## InGaB2N4 (space group No. 160)
DFT-HSE06 results
theoretical energy band gap: 1.93 eV

## La2O3 (lanthanum(III) oxide) (space group No. 60)
DFT-r2SCAN results
remark: without LO-TO splitting
highest Γ-point phonon frequency: 512 1/cm
observed: La2O3 (P-3m1): highest zone-centre phonon 408 cm⁻¹ (single crystal, Raman spectroscopy)

## Cd5Se4Te (space group R3m)
PET-OMAD-S (machine-learned potential) results
lowest zone-center optical phonon frequency (negative if imaginary): 21.28 1/cm
Tr(κL)/3 at 300 K: 3.952 W/mK
phonon thermal conductivity perpendicular to the c-axis at 300 K: 4.048 W/mK
κL,c(300 K): 3.758 W/mK
Tr(κL)/3 at 300 K with zero isotopic mass variance: 4.012 W/mK

## BaCa2Bi2 (space group No. 164)
DFT-PBEsol results
bulk elastic modulus: 29 GPa

## Cs2KSc3Te6 (space group No. 12)
PET-MAD-S 1.6 (machine-learned potential) results
remark: without LO-TO splitting
highest Γ-point phonon frequency: 245 1/cm

## Nb4SiC2P (space group No. 187)
DFT-r2SCAN results
density of states within about 0.2 eV of the Fermi energy: 0.319 states/eV per atom

## rock-salt lead(II) selenide, +1.5% shear strain between [110] and [001]
DFT (LDA) results
strain-induced change in total energy: 0.180 meV per atom
shear stress component: 0.192 GPa

## YScO2 (space group R-3m)
DFT-r2SCAN results
remark: without LO-TO splitting
highest Γ-point phonon frequency: 640 1/cm

## NiAs-type AlAs (space group P63/mmc)
DFT-r2SCAN results
mass per unit volume: 4.680 g/cm3
⟨dNN⟩: 2.625 Å
cell parameter a: 3.751 Å
c-axis length: 5.934 Å
minimum nearest-neighbour distance for Al: 2.625 Å
observed: AlAs (zincblende, F-43m): density 3.717 g/cm³ (300 K)

## RbScS2O8 (space group No. 164)
DFT-PBEsol results
formation energy from the elements: -2.17 eV/atom

## ZrIr2Zn (space group No. 123)
SevenNet-0 (machine-learned potential) results
lowest zone-center optical phonon frequency (negative if imaginary): 79.47 1/cm

## Ga5PAsSb3 (space group No. 160), on the lattice of In5PAsSb3
DFT-PBEsol results
theoretical energy band gap: 0.00 eV